Calculated properties

Within DFT-PBE, Ag (Fm-3m) is found to have an atomic volume of 17.8 Å³ per atom. Experimentally, it has a volume of 17.06 Å³/atom (diffraction).
rhombohedral V$_{3}$CN$_{2}$ (R32) was studied in DFT-PBE, where its atomic volume equals 8.8 Å³ per atom.
Within EAM (force field), omega-titanium is found to have an atomic volume of 18.1 Å³ per atom. Measurements on Ti (P63/mmc) find a volume of 17.64 Å³/atom (diffraction).
Within PET-OMat-S (machine-learned potential), orthorhombic Cd$_{3}$PSb (Pmm2) ((001) biaxial strain, ε = +0.5%) is found to have an atomic volume of 28.1 Å³ per atom.
trigonal In$_{4}$SeS$_{3}$ (P$\bar{3}$m1) ((0001) biaxial strain, ε = +2%) was studied in r²SCAN+D3(BJ), where its atomic volume equals 27.9 Å³ per atom.
WMoO6 (Cmm2) was studied in DFT-PBEsol, where its atomic volume equals 13.9 Å³ per atom.
rhombohedral Pb$_{3}$Si$_{5}$ (R3m) was studied in PET-OMAD-S (machine-learned potential), where its atomic volume equals 26.8 Å³ per atom.
Within MEAM (force field), Mo (P63/mmc) (remark: doubtful: it relaxed to a cell whose proportions differ from the given one's by over 8%) is found to have an atomic volume of 15.7 Å³ per atom. As measured, Mo (Im-3m) has a volume of 15.57 Å³/atom (diffraction).
Within SevenNet-l3i5 (machine-learned potential), rhombohedral elemental tin (Sn) (R$\bar{3}$) (remark: doubtful: this method may have relaxed the cell to another structure than the given one) is found to have an atomic volume of 32.5 Å³ per atom. Experiment gives Sn (I41/amd) a volume of 27.06 Å³/atom (298 K, diffraction).
trigonal Ga$_{3}$PSb$_{2}$ (P3m1) (at 1.5 gigapascals) was studied in DFT-PBE, where its atomic volume equals 26.1 Å³ per atom.
Within rigid-ion Morse (force field), LN-type zinc tin trioxide (uniaxially strained by +2% along [11$\bar{2}$0]) is found to have an atomic volume of 11.1 Å³ per atom.
NbW2Re (P4mm) was studied in DFT-PBEsol, where its atomic volume equals 15.8 Å³ per atom.
Within SCAN, cubic BaSrHfNbO$_{6}$ (F$\bar{4}$3m) is found to have an atomic volume of 13.7 Å³ per atom.
Within DFT-PBEsol, orthorhombic Rb$_{2}$Ni$_{3}$S$_{4}$ (Fmmm) (uniaxially strained by -1.5% along [010]) is found to have an atomic volume of 21.5 Å³ per atom.
monoclinic ScYTa$_{2}$O$_{8}$ (C2) was studied in MACE-MPA-0 (machine-learned potential), where its atomic volume equals 12.0 Å³ per atom.
trigonal ScGaN$_{2}$ (P3m1) was studied in DFT (LDA), where its atomic volume equals 12.5 Å³ per atom.
Within DFT-r2SCAN, γ-copper monobromide (F$\bar{4}$3m) is found to have an atomic volume of 22.6 Å³ per atom. In experiments on it, the volume is 23.03 Å³/atom (diffraction).
Within DFT-PBE, hexagonal zinc monoselenide is found to have an atomic volume of 23.5 Å³ per atom. In experiments on ZnSe (P63mc), the volume is 22.39 Å³/atom (diffraction).
Within DFT-PBE, rhombohedral In$_{3}$AlO$_{6}$ (R3) ((0001) biaxial strain, ε = -1.2%) is found to have an atomic volume of 11.8 Å³ per atom.
ZrO2 (Pca21) (+1.5% uniaxial strain along [001]) was studied in rigid-ion Morse (force field), where its atomic volume equals 11.5 Å³ per atom. When unstrained ZrO2 (Pca21) is measured, the volume is 11.28 Å³/atom (diffraction).
Within BKS (force field), hexagonal silicon(IV) oxide (SiO$_{2}$) (P6$_{3}$22) is found to have an atomic volume of 16.9 Å³ per atom. In the lab, SiO2 (P3221) shows a volume of 12.58 Å³/atom (298 K, diffraction).
Within PBE+U, hexagonal GdCo$_{4}$Al (P6/mmm) is found to have an atomic volume of 14.4 Å³ per atom.
Within MACE-MPA-0+D3(BJ) (machine-learned potential), trigonal Cd$_{3}$Mg$_{3}$S$_{5}$Te (P3m1) is found to have an atomic volume of 25.2 Å³ per atom.
Mg2HgCo3O6 (P3m1) was studied in CHGNet 0.3.0 (machine-learned potential), where its atomic volume equals 10.9 Å³ per atom.